First-principles data

Within DFT (PBEsol), LiAlO2 [P41212] is found to have an average volume per atom of 10.5 Å^3/atom. Measurements on it find a volume of 10.43 Å³/atom (345 K, diffraction).